compound	system	lab value	functional	computed minimum direct energy gap [eV]
fluorite CaF₂	[001]–[110] shear strain: +6.75%	unstrained CaF2 (Fm-3m): smallest direct gap 12.1 eV (far-UV reflectance)	r²SCAN	8.262